When orthorhombic SnGeSe₂ (space group Pmn2₁, orthorhombic) (lattice fixed to that of SnGeS₂) is calculated with r²SCAN+rVV10, the theoretical direct gap E_g,dir is 0.914 eV.
When monoclinic AuAlCl₄ (space group C2/m, monoclinic) (at p = 4 GPa) is calculated with HSE06@PBE, the theoretical direct gap E_g,dir is 3.097 eV.
We ran PBE+U on trigonal SrCeO₃ (space group P3m1, trigonal) and found that its theoretical direct gap E_g,dir is 2.244 eV.
We ran GW (G0W0@PBE) on tetragonal ScAlN₂ (space group P4/mmm, tetragonal) (+4.5% [100]/[001] shear strain) and found that its theoretical direct gap E_g,dir is 1.648 eV.
When tetragonal In₅AlAs₆ (space group P4̄m2, tetragonal) (lattice fixed to that of In₅AlP₆) is calculated with HSE06, the theoretical direct gap E_g,dir is 1.467 eV.
We ran GFN1-xTB (tight binding) on rhombohedral PbGeSi₄N₈ (space group R3m, rhombohedral) and found that its theoretical direct gap E_g,dir is 2.056 eV.
We ran HSE06@PBE on MgCdZn4O6 (space group Cm) (-2.4% uniaxial strain along [010]) and found that its theoretical direct gap E_g,dir is 2.301 eV.
When rhombohedral CdZnO₂ (space group R3m, rhombohedral) (uniaxial [0001] strain of +3%, laterally clamped) is calculated with B3LYP, the theoretical direct gap E_g,dir is 1.620 eV.
When trigonal Ga₃PAs₂ (space group P3m1, trigonal) is calculated with GW (G0W0@PBE), the theoretical direct gap E_g,dir is 0.955 eV.
As measured, ScNbO4 (P2/c) has an optical gap of 4.8 eV (from a fit with excitons, not a Tauc plot, at room temperature, by diffuse reflectance, on a powder). When orthorhombic ScNbO₄ (space group Cmmm, orthorhombic) (+2.4% [100]/[001] shear strain) is calculated with HSEsol, the theoretical direct gap E_g,dir is 3.591 eV.
When trigonal Sn₃CO₈ (space group P3m1, trigonal) is calculated with r2SCAN, the theoretical direct gap E_g,dir is 0.515 eV.
When rhombohedral Ga₂SeS (space group R3m, rhombohedral) is calculated with r²SCAN+D3(BJ), the theoretical direct gap E_g,dir is 1.637 eV.
We ran HSE06 on monoclinic W₃MoSe₄Te₃S (space group Pm, monoclinic) and found that its theoretical direct gap E_g,dir is 1.249 eV.
When SrAl2B2S7 (space group R32) is calculated with r2SCAN, the theoretical direct gap E_g,dir is 2.910 eV.
When trigonal ZnSiN₂ (space group P3m1, trigonal) (at p = 1.5 GPa) is calculated with PBE, the theoretical direct gap E_g,dir is 0.656 eV.
Measurements on In0.5Ga0.5N (alloy, wurtzite, P63mc) find a band gap of 1.75 eV (film, 295 K, optical absorption). We ran HSE06@PBE on trigonal InGaN₂ (space group P3m1, trigonal) and found that its theoretical direct gap E_g,dir is 1.139 eV.